Task: estimate the MS2 result for monoclinic copper germanium sulfide.
Answer: calculated band-gap energy 0.38 eV
When it is measured, the band gap is 1.59 eV (exciton photoluminescence).

Task: estimate the r2SCAN result for A15 trivanadium silicide (Pm-3n, cubic).
Answer: cohesive energy 5.16 eV per atom

Q: What does PBEsol give for chalcopyrite copper aluminum disulfide?
A: The a is 5.254 Å and the lattice parameter c is 10.462 Å.
Experimentally, it has a = 5.31, c = 10.42 Å (experimental value quoted from Hahn et al.).

Task: estimate the LAK result for Ba2YCu4O8 (Cmmm).
Answer: bulk elastic modulus 111 GPa
As measured, it has a bulk modulus of 112 GPa (124, 301 K, high-pressure x-ray diffraction).

Q: What does B3LYP give for corundum-type Nb2Mg4O9?
A: The calculated band-gap energy is 5.61 eV.

Q: What does PBE give for Mn5Si3-type Zr5Si3 (P63/mcm, hexagonal)?
A: The a is 8.002 Å and the lattice parameter c is 5.576 Å.
In experiments on it, a = 7.89, c = 5.55 Å.

Task: estimate the PET-MAD (a learned potential that was trained on r2SCAN), at its own relaxed structure and not DFT's result for corundum-type rhodium(III) oxide.
Answer: volume per atom 10.6 A^3/atom

Q: What does CAM-B3LYP give for tetragonal YNaTe4O10 (P42/nbc, tetragonal) (on the r2SCAN structure)?
A: The calculated smallest valence-to-conduction band separation at the same k-point is 7.50 eV.